Compound, Space group, Case, Method, Volume [Å³ per atom], expt.
Ni-Cu compound Ni3Cu13, Im-3m, -, r²SCAN, 11.2, -
HgNO3, P2_1, -, r2SCAN+rVV10, 14.6, volume 15.12 Å³/atom (diffraction)
NaGaTe2, R-3m, -, r2SCAN+rVV10, 27.1, -
Y3CoAl3, Cmcm, -, r²SCAN, 22.3, -
yttrium rhodium boride (YRh3B2), P6/mmm, no spin, r²SCAN, 13.1, -
Li4TiO4, Cmcm, -, r²SCAN, 9.9, -
Co-Al compound CoAl5, I4/mcm, -, r²SCAN, 15.3, -
lanthanum gallium zirconium oxide (La3Ga5ZrO14), P321, -, r²SCAN, 13.4, -
scandium telluride (ScTe), Fm-3m, -, r²SCAN, 25.5, "ScTe (P63/mmc): volume 24.71 Å³/atom (293 K, diffraction)"
barium palladium oxide (BaPd3O6), Cmmm, no spin, r²SCAN, 12.7, -
magnesium molybdenum nitride (Mg3MoN4), I-42m, -, r²SCAN, 12.8, -
wurtzite HgSe, P6_3mc, -, GGA-PBEsol, 28.9, HgSe (F-43m): volume 27.98 Å³/atom (diffraction)
Ba(N3)Cl, P2_1/m, -, r²SCAN, 19.4, -
titanium nickel silicide (Ti2NiSi2), C2/m, -, r²SCAN, 13.8, -
SbSeI, Pnma, -, r2SCAN+rVV10, 32.0, volume 31.15 Å³/atom (diffraction)
Ti-Pt-Au compound Ti6PtAu, Pm-3, -, r²SCAN, 16.2, -
scandium titanium nitride (ScTi2N3), Immm, -, r²SCAN, 10.0, -
chromium niobium sulfide (CrNb3S6), P6_322, -, r2SCAN+rVV10, 17.4, -
Ru3Pt, P-6m2, -, r²SCAN, 14.0, -
yttrium protactinium carbide (YPaC2), R-3m, -, r²SCAN, 16.7, -
Fe3O2(O2)3, R-3m, -, HSE, 10.8, -
Li6O(AsO4)Cl, F-43m, -, r²SCAN, 11.3, -
chromium titanium oxide (CrTiO4), Cmmm, -, r²SCAN, 10.0, -
tantalum vanadium carbide (Ta2V2C3), C2/m, -, r²SCAN, 11.3, -